Calculated properties

compound & space group & system & method & maximum atom-resolved spin moment [μ_B] & experimental value \\
\hline
BaFe2HfO6 & R3 & - & LDA (VWN)+U & 4.041 & - \\
AlBa$_4$FeNb$_2$O$_{12}$ & Amm2 & - & DFT-PBE & 3.914 & - \\
LaFe4Si2 & Pnnm & - & DFT-PBE & 2.260 & - \\
BiFe2CoO6 & P21/c & - & DFT-r2SCAN & 3.930 & - \\
Li$_5$Mn$_7$O$_{12}$ & C2 & - & DFT-r2SCAN & 4.440 & - \\
O$_7$SnSr$_3$V & I4mm & - & DFT-r2SCAN & 0.940 & - \\
B$_6$Co$_{15}$Ni$_8$ & Fm$\bar{3}$m & - & DFT-PBE & 1.980 & - \\
K$_2$Mn$_2$O$_3$ & P2$_1$/c & -1.5% biaxial strain in the (100) plane & DFT (LDA) & 4.702 & - \\
orthorhombic chromium orthovanadate & - & - & DFT (LDA) & 2.272 & ordered moment = 2.1 μB (for Cr, 4.2 K) \\
CaF$_4$Fe & I4/mcm & - & PBE+U & 3.790 & - \\
Ca$_4$MnO$_{13}$V$_3$ & R3m & - & DFT-r2SCAN & 3.270 & - \\
Al$_4$MnO$_7$ & C2/c & - & DFT-r2SCAN & 4.560 & - \\
NiPt$_2$V & P2$_1$/m & - & DFT-PBE & 0.010 & - \\
LiFeAs2O7 & C2 & on the lattice of LiAlAs2O7 & DFT-PBEsol & 3.969 & unstrained LiFeAs2O7 (C2): ordered moment = 4.28 μB (for Fe, incommensurate spiral structure, neutron powder diffraction) \\
F$_9$FeNi$_2$Rb$_3$ & P6$_3$/mmc & - & PBE+U & 3.770 & - \\
Li2CoCl4 & Cmmm & -4.5% biaxial strain in the (001) plane & DFT-HSE06 & 2.678 & unstrained Li2CoCl4 (low temperature orthorhombic, Cmmm): ordered moment = 2.19 μB (for Co, 3.5 K, neutron powder diffraction) \\